## Bi5SbSeTe8 (#8), two-dimensional crystal, 1-layer
PBE+D3(BJ) results
electron affinity (EA): 4.39 eV

## TaMoGe2Si2 (#12)
SevenNet-l3i5 (machine-learned potential) results
volume per atom: 14.9 Å³ per atom

## NbH(0 0 1) slab (#139), 11.8 Å thick film
PBE results
remark: doubtful: it includes the strain energy of another functional's geometry
E_surf: 2.44 J m-2

## Pb2SnSeTe2(1 0 0) slab (#44), 8.9 Å thick film
HSE06 results
calculated E_g (direct): 1.029 eV

## Ta2O5 (#59)
MACE-MPA-0 (machine-learned potential) results
remark: doubtful
volume per atom: 14.2 Å³ per atom
expt.: Ta2O5 (Pmmm): volume = 12.73 Å³/atom (diffraction)

## SnSTe (P3m1), sheet, 1 layer
r2SCAN results
remark: doubtful
workfunction: 5.66 eV

## HfVN2(11-20) slab (#187), 3.6 Å thick film
LDA results
remark: doubtful: it includes the strain energy of another functional's geometry
E_surf: 2.03 J m-2

## ordered MoS1.5Te0.5 (#156), bismuth at the tellurium position (Bi_Te), on 1 of 4 sublattice sites
rev-vdW-DF2 results
remark: doubtful: it includes the strain energy of another functional's geometry
substitutional energy: 1.05 eV